Calculated properties

1. BeZnS2 [Pmc21, orthorhombic]: DFT (PBEsol) hole mass (harmonic mean over directions) 0.574 m_e, shear modulus (Hill average) 46.33 GPa, Young's modulus (Hill average) 118.0 GPa, Poisson's ratio (Hill average) 0.274, longitudinal speed of sound in a polycrystal 6.544 km/s
2. CaMgGe [P63/mmc]: HISS theoretical band gap 0.00 eV
3. Sn2Si3Ge3 [Pm, monoclinic]: DFT (r2SCAN) mean distance from Ge to its 4 nearest neighbours 2.495 Å, mean distance from Si to its 4 nearest neighbours 2.514 Å
4. Rb2MgI4 [I4/mmm]: BLYP lowest optical phonon at the zone centre (negative if imaginary) 11.99 cm⁻¹, mean electronic relative permittivity 3.115, long-wavelength refractive index (mean over directions) 1.765, birefringence (extraordinary less ordinary index) -0.032
5. RuB2 [Pmmn], +1% biaxial strain in the (010) plane: optB86b-vdW density of states within about 0.2 eV of the Fermi level 0.232 states/eV per atom, energy relative to the unstrained cell 3.232 meV/atom, mean in-plane stress, positive in tension 5.835 GPa
6. Ga3AlSbAs3 [Pm]: PBE0 (remark: doubtful: it includes the strain energy of another functional's geometry) energy of mixing from Ga3AlAs4 and Ga3AlSb4 in the Pm structure 16.96 meV/atom
7. KCaP [P4/nmm, tetragonal]: DFT (PBEsol) volume 30.3 Å³ per atom
8. CsAsTe2 [R3m, rhombohedral]: DFT (r2SCAN) formation energy -0.46 eV per atom
9. ceria (ceric oxide), +0.75% uniaxial deformation along [001]: WC theoretical band gap 1.93 eV; vs lab value: unstrained CeO2 (fluorite, Fm-3m): band gap 3.2 eV (single crystal, UV-visible absorption)
10. MgPd3Ni2 [P-3m1, trigonal]: EAM (force field) shear modulus (Hill average) 23.81 GPa, Young's modulus (Hill average) 67.28 GPa, elastic constant C11 211.7 GPa, elastic constant C12 120.6 GPa, elastic constant C13 87.58 GPa, elastic constant C33 162.6 GPa
11. Cs3SO4F [P-43m, cubic]: DFT (r2SCAN) (remark: without LO-TO splitting) highest zone-center phonon 1054 cm⁻¹
12. ZrOHI [R-3m, rhombohedral]: r2SCAN+D3(BJ) density 6.139 g/cm³, mean distance to the nearest neighbour 2.321 Å, lattice constant a 3.642 Å, lattice constant c 33.22 Å, mean distance from the Zr site to its 7 nearest neighbours 2.169 Å
13. Cd2Ga2O5 [R3m, rhombohedral]: MACE-MPA-0+D3(BJ) (machine-learned potential) lowest optical phonon at the zone centre (negative if imaginary) 34.60 cm⁻¹
14. Lu3TlC [Pm-3m, cubic], lattice parameters set to La3TlC values: DFT (PBEsol) mean distance to the nearest neighbour 2.795 Å, mean distance from the Lu site to its 2 nearest neighbours 2.581 Å
15. monoclinic gallium sesquioxide, biaxial ε_∥ = +2.4%, (100) plane: DFT (r2SCAN) lattice constant a 11.96 Å, lattice constant b 3.112 Å, lattice constant c 5.948 Å, density 5.817 g/cm³, mean distance to the nearest neighbour 1.868 Å, shortest distance from O to its first shell of neighbours 1.847 Å; vs lab value: Ga2O3 (C2/m): a = 12.226, b = 3.039, c = 5.808 Å (295 K, powder X-ray diffraction, on the paper's own axes); unstrained Ga2O3 (beta, C2/m): density 5.88 g/cm³
16. cubic barium difluoride [Fm-3m, cubic], initial symmetry C2/m: RPA@r2SCAN formation energy -4.13 eV per atom; vs lab value: formation enthalpy -1207.1 kJ/mol (298 K)
17. CaO2 [C2/c]: r2SCAN+D4 (remark: without LO-TO splitting) highest zone-center phonon 895 cm⁻¹
18. double perovskite Cs2AgScBr6: DFT (PBEsol) (remark: without LO-TO splitting) highest zone-center phonon 229 cm⁻¹
19. Zr2NbCo2 [Immm, orthorhombic], under biaxial strain of +3.6% in the (001) plane, other dimensions fixed: DFT (PBEsol) theoretical band gap 0.00 eV
20. WMnMoAl [F-43m, cubic], lattice parameters set to WMnFeAl values: SCAN density of states within about 0.2 eV of the Fermi level 0.522 states/eV per atom, mean Fermi velocity 3.853 10⁵ m/s, spin polarisation near the Fermi level -67.61 %, largest spin moment on one atom 1.662 μB
21. CrFePt2Pd2Cu2 [C222, orthorhombic]: hybrid DFT (HSE06) (remark: not the ground state) density of states within about 0.4 eV of the Fermi level 0.307 states/eV per atom, spin polarisation near the Fermi level -3.37 %, largest spin moment on one atom 3.790 μB, energy of mixing from FePtPdCu and CrPtPdCu in the I-4m2 structure 4.549 meV/atom
22. Ba2MgPd [R3m]: DFT (r2SCAN) resistivity times mean free path, ρλ (in the basal plane) 43.66 10⁻¹⁶ Ω m², resistivity times mean free path, ρλ (along c) 36.86 10⁻¹⁶ Ω m²
23. MgCdZnSe3 [P3m1, trigonal]: DFT (r2SCAN) formation energy -1.00 eV per atom
24. FeRh3Al2 [P4/mmm, tetragonal], +1.5% uniaxial deformation along [100]: DFT (r2SCAN) (remark: without LO-TO splitting) highest zone-center phonon 377 cm⁻¹
25. BaHSBr [P63mc, hexagonal]: DFT (r2SCAN) density 3.470 g/cm³, mean distance to the nearest neighbour 2.265 Å, lattice constant a 5.232 Å, lattice constant c 10.11 Å, mean distance from the Br site to its 13 nearest neighbours 3.624 Å
26. K2MgGeSeS3 [Cm]: DFT (PBEsol) mean electronic relative permittivity 4.749, long-wavelength refractive index (mean over directions) 2.179
27. cooperite (platinous sulfide): DFT (PBEsol) volume 18.3 Å³ per atom; vs lab value: volume 18.36 Å³/atom (diffraction)
28. BaMoO4 (barium molybdate(VI)) [P21/m, monoclinic]: PET-OMAD-S (machine-learned potential) shear modulus (Hill average) 13.94 GPa, Young's modulus (Hill average) 37.11 GPa, Poisson's ratio (Hill average) 0.331, longitudinal speed of sound in a polycrystal 3.389 km/s, transverse speed of sound in a polycrystal 1.703 km/s, elastic Debye temperature 220.6 K; vs lab value: BaMoO4 (I41/a): Debye temperature 295 K (calorimetric, relaxation calorimetry at very low temperatures)
29. Cu2TiSnO6 [Pmm2, orthorhombic]: HSE06+D3(BJ) (remark: not the ground state) lowest optical phonon at the zone centre (negative if imaginary) -79.12 cm⁻¹
30. Mg2Rh3In [Cmmm], -2.25% uniaxial strain along [100]: MS0 density of states within about 0.2 eV of the Fermi level 0.352 states/eV per atom, energy relative to the unstrained cell 5.518 meV/atom, uniaxial stress, positive in tension -4.990 GPa
31. Ca4MgTe5 [Immm, orthorhombic]: DFT (PBEsol) static dielectric constant 20.0
32. PbCl2 (plumbous chloride) [P21/m, monoclinic]: DFT (r2SCAN) theoretical band gap 3.81 eV; vs lab value: PbCl2 (Pnma): band gap 4.86 eV (probably a direct gap, at an unstated temperature, from optical spectra, on microcrystals embedded in NaCl)